PBEsol predicts that a C-on-N substitution (site 3 of 3) in tetragonal Al2Ga3InN6 (P-4m2) (with 16.7% carbon) has a unit cell dimension a of 3.188 Å, a cell parameter along the c axis of 14.10 Å, an average distance from the impurity site to the 4 nearest atoms of 2.026 Å and a ΔV_atom/V_atom of 2.300 %.
Measurements on BiBrSe (Pnma) find a = 8.214, b = 4.108, c = 10.477 Å (powder XRD, on the paper's own axes). PBE+D3(BJ) predicts that orthorhombic BiBrSe (Pnma) has a unit cell dimension a of 8.205 Å, a lattice parameter b of 4.104 Å and a cell parameter along the c axis of 10.36 Å.
r2SCAN predicts that a Cl-on-O substitution in orthorhombic Ba2I2O (Ibam) (1 in every 10 substituted) has a unit cell dimension a of 7.581 Å, a lattice parameter b of 14.04 Å, a cell parameter along the c axis of 6.941 Å, an average distance from the impurity site to the 4 nearest atoms of 2.974 Å and a ΔV_atom/V_atom of 1.189 %.
PBEsol gives a Ta-on-Mo substitution in cubic MoTi (Pm-3m) (1 in every 16 substituted) a unit cell dimension a of 3.133 Å, an average distance from the impurity site to the 8 nearest atoms of 2.770 Å and a ΔV_atom/V_atom of 0.699 %.
When O2Si (P42/mnm) is measured, a = 4.204, c = 2.678 Å (stishovite). PBE gives rutile-type O2Si a unit cell dimension a of 4.233 Å and a cell parameter along the c axis of 2.694 Å.
PBEsol gives a Bi-on-Ge substitution in monoclinic GeSi5 (C2/m) (1 in every 6 substituted) a unit cell dimension a of 6.736 Å, a lattice parameter b of 11.65 Å, a cell parameter along the c axis of 6.379 Å, an average distance from the impurity site to the 4 nearest atoms of 2.654 Å and a ΔV_atom/V_atom of 1.625 %.
r2SCAN gives zinc-blende BiTl a unit cell dimension a of 6.904 Å, a ρ_calc of 8.345 g/cc, a mean NN distance of 2.989 Å and a shortest interatomic distance of 2.989 Å.
In experiments on MoSe2 (R3m), a = 3.292, c = 19.392 Å (3-layer polytype, powder). In experiments on MoSe2 (P63/mmc), the density is 6.9 g/cm³. r2SCAN+D3(BJ) predicts that 3R-MoSe2 has a unit cell dimension a of 3.305 Å, a cell parameter along the c axis of 19.45 Å, a ρ_calc of 6.871 g/cc, a mean NN distance of 2.526 Å and a mean interlayer distance of 6.485 Å.